Computed values

We ran r²SCAN linear response on FeRh3 (space group Pm-3m) (transition: Curie) and found that its Weiss constant θ from linear-response Jij is 522 K. We ran r²SCAN+rVV10 on monoclinic perovskite BiMnO3 (space group C2/c) and found that its V/N is 12 A^3/atom. When P2S9 (space group P1) is calculated with r²SCAN+D4, the E_f is -0.1 eV per atom. We ran TASK on BaCdO2 (space group P63/mmc) and found that its calculated direct–fundamental bandgap difference (TASK) is 0.48 eV. When SnSO3 (space group R-3) is calculated with r²SCANh, the V/N is 20 A^3/atom. When B2Co3Lu (space group P6/mmm) is calculated with DFT (PBE), the mass per unit volume is 9.71 g/cm³, the E_compound − E_competing phases is -35 meV/atom, the E_coh per atom is 5.81 eV per atom and the density of states at the Fermi level is 0.51 per eV per atom. We ran PBEsol+DMFT at 600 K, paramagnetic on K3O8Ru2 (space group R-3m) (double counting: following, kelvin: 600) and found that its paramagnetic DMFT band gap is 0.0 eV, its maximum persistent local magnetic moment along one axis in the paramagnetic state (DMFT) is 0.9 μ_B and its largest single-axis instantaneous local moment from dynamical mean-field theory is 1.81 μ_B. We ran hybrid DFT (HSE06) on FeCrO4 (space group Cmmm) and found that its Eg (HSE06) is 0.00 eV. We ran DFT (r2SCAN) on Ca2PCl (space group R-3m) and found that its mass per unit volume is 2.39 g/cm³ and its E_coh per atom is 4.15 eV per atom. When BaLaAgSe3 (space group Cmcm) is calculated with hybrid DFT (HSE06), the calculated direct gap Eg^dir is 2.55 eV. We ran DFT (r2SCAN) on Au2Gd2Sn (space group P4/mbm) and found that its modulus of rigidity (G) is 33 GPa and its Young's modulus is 88 GPa. When Cl2HTi (space group C2/c) is calculated with a test of r²SCAN+U+rVV10's magnetic order (no splitting calculated), the mean AM spin splitting at the HSE06 level is 0.000 eV. When FeO (space group I4/mmm) is calculated with r²SCAN+U, the maximum on-site magnetic moment is 3.37 μ_B, the volume magnetization μ0M is 0.00 T and the energy by which FM order is favored over the best competing order is -59.4 meV per magnetic atom. Experiment gives FeO (Fm-3m) an ordered moment of 4.03 μB (for Fe, for the composition Fe₀.₉₉O, at 8 K, by neutron diffraction, on a powder). When γ-AgI is calculated with r²SCAN+rVV10, the modulus of rigidity (G) is 4 GPa and the Young's modulus is 12 GPa. Measurements on AgI (β, P63mc) find a shear modulus of 4.4 GPa and a Young's modulus of 12 GPa. When CrO6V3 (space group Ia-3) is calculated with DFT (r2SCAN), the mass per unit volume is 4.90 g/cm³, the E_compound − E_competing phases is 21 meV/atom and the E_coh per atom is 6.03 eV per atom. When AlScZn (space group Imma) is calculated with DFT (r2SCAN), the DOS(EF)/(mean DOS on the fuller side) is 1.38 and the mean DOS on the fuller side of the Fermi level is 0.53 per eV per atom. We ran DFT (r2SCAN) on beta-Sn5Ti6 (remark: the magnetic order is undecided) and found that its total magnetic moment per atom is 0.0 μB per atom. We ran hybrid DFT (HSE06) on BeNaSb (space group P63/mmc) and found that its calculated Eg is 1.5 eV. We ran r²SCAN+rVV10 on Cl2N2S2Zr3 (space group P-3m1) and found that its V/N is 19 A^3/atom. We ran an optimally tuned hybrid (PBE-based) on BaNbO6ScSr (space group I-4) and found that its SR exact-exchange weight from optimal tuning is 23.2 % and its spatial spread of the Wannier orbital on which the hybrid functional is tuned is 1.72 Å². We ran DFT (r2SCAN) on Al3LaPd2 (space group P6/mmm) and found that its mass per unit volume is 6.44 g/cm³, its E_compound − E_competing phases is -48 meV/atom, its E_coh per atom is 4.70 eV per atom and its density of states at the Fermi level is 0.42 per eV per atom. We ran DFT (r2SCAN) on CoFeO3 (space group R3c) and found that its largest altermagnetic splitting between spin-up and spin-down bands is 0.17 eV and its energy gain of the most stable altermagnetic configuration over the lowest non-altermagnetic one is 70.4 meV per magnetic atom. When alpha-BaZr(PO4)2 (space group C2/m) is calculated with DFT (r2SCAN), the V/N is 15 A^3/atom. When CrO4Rb2 (space group C2/m) is calculated with hybrid DFT (HSE06), the calculated direct gap Eg^dir is 4.59 eV.